Within PBE, γ-Ni is found to have a volume of 11 Å³/atom. When it is measured, the volume is 10.94 Å³/atom (diffraction).

Within r2SCAN, wurtzite ZnS in No. 186 is found to have a volume of 19 Å³/atom. Experimentally, it has a volume of 19.81 Å³/atom (diffraction).

Within r2SCAN, GeZrO₃ in No. 221 is found to have a volume of 14 Å³/atom.

Within GFN1-xTB (tight binding), Ge₄Si in No. 74 (biaxially strained by -3% in the (001) plane) is found to have a volume of 23 Å³/atom.